Simulation summary

DFT-PBEsol gives TaNiSi [F-43m, No. 216] a compression modulus of 203 GPa.

revPBE predicts that Hg2SSe [P-4m2, No. 115] has an atomic volume of 30.3 Å3/atom.

SevenNet-l3i5 (machine-learned potential) gives Bi4PO4I [C2/m, No. 12] a min. optical phonon freq. at Γ (imag. as negative) of 25.35 cm-1.

DFT-PBE gives W5MoN6 [P3m1] (+3.38% shear strain between [0001] and [1-100]) a N(E) within ~0.4 eV of E_F of 0.656 states/eV per atom.

SevenNet-l3i5 (machine-learned potential) predicts that SnS [Pnma] (+1% uniaxial strain along [001]) has an atomic volume of 25.6 Å3/atom. As measured, unstrained SnS (Pnma) has a volume of 24.31 Å³/atom (diffraction).

PET-OMAD-S (machine-learned potential) gives AgCuAs2S2 [Pmc21] (remark: without LO-TO splitting) a highest optical phonon frequency at Γ of 365 cm-1.

GW (G₀W₀@PBEsol) predicts that TeSO6 [R-3, No. 148] has a theoretical lowest direct bandgap of 2.836 eV.

DFT-PBEsol predicts that InAlN2 [Cm] has a mass density of 5.519 g/cm³, a nearest-neighbor distance averaged over all atoms of 1.953 Å, a lattice constant a of 12.30 Å, a b of 3.295 Å, a lattice parameter c of 7.823 Å and a conventional-cell β of 104.8 °.

DFT-PBEsol predicts that Mg4SSeTe2 [P-42m, No. 111] has an atomic volume of 28.5 Å3/atom.

DFT-r2SCAN gives NbWAs2P2 [Cm, No. 8] (-3% uniaxial strain along [001]) a distance from niobium to the furthest atom in its first coordination sphere of 3.368 Å and a ⟨ε_⊥⟩ of 1.007 %.

DFT-r2SCAN gives Mg4As2Se [P-6m2] a lattice constant a of 4.498 Å, a lattice parameter c of 10.84 Å, a mass density of 2.851 g/cm³ and a nearest-neighbor distance averaged over all atoms of 2.534 Å.

DFT-PBE predicts that Hg3Zn3TeS2Se3 [P31m, No. 157] has a compression modulus of 48 GPa.

DFT-HSE06 predicts that MgNiFe4O8 [R3m, No. 160] (-2.4% biaxial strain in the (0001) plane) (remark: not the ground state) has a maximum local spin moment of 4.224 μ_B.

DFT-PBEsol predicts that ZrSi2O6 [C222, No. 21] has an atomic volume of 17.2 Å3/atom.

DFT-r2SCAN predicts that HfTaPtZn [P4mm, No. 99] (remark: doubtful) has a lattice parameter c of 5.833 Å and an average distance from the Hf site to its 10 nearest neighbors of 2.859 Å.

DFT-PBE gives FeCo4Ni3 [P-4m2, No. 115] a heat of formation of -0.02 eV/atom.

PW91 predicts that AgAuRe2O8 [I-4, No. 82] (remark: doubtful) has a harmonic average of the effective mass of holes over crystal directions of 2.242 m_0.

DFT (LDA) predicts that ZnCdGaAl3O8 [R3m, No. 160] (+1.5% biaxial strain in the (0001) plane) has a theoretical lowest direct bandgap of 2.759 eV.

DFT-PBEsol gives MnCoAsBr [P3m1] (at 4 GPa) a N(E) within ~0.2 eV of E_F of 0.691 states/eV per atom, a mean magnitude of the group velocity on the Fermi surface of 2.342 10⁵ m/s, a spin polarization near the Fermi level of -22.23 % and a maximum local spin moment of 2.806 μ_B.

HSE06@PBE gives a free-standing 2D crystal of GeSSe a theoretical E_gap of 0.71 eV.

DFT (LDA) gives WMoO4 [P-6m2, No. 187] (-1% biaxial strain in the (0001) plane) a CBM effective mass of 0.61 m_0.

PBE+U gives SrFeF4 [Cmc21, No. 36] an atomic volume of 14.9 Å3/atom.

WC predicts that In2Ag3Sn2 [C2/m, No. 12] (remark: doubtful: it includes the strain energy of another functional's geometry) has a heat of formation of 0.03 eV/atom.

GW (G₀W₀@PBE) predicts that Ga2TeSe [P-6m2, No. 187] has a theoretical E_gap of 0.85 eV. Experiment gives GaTe0.5Se0.5 (alloy, monoclinic, C2/m) a band gap of 1.8 eV (nanostructure, photoluminescence).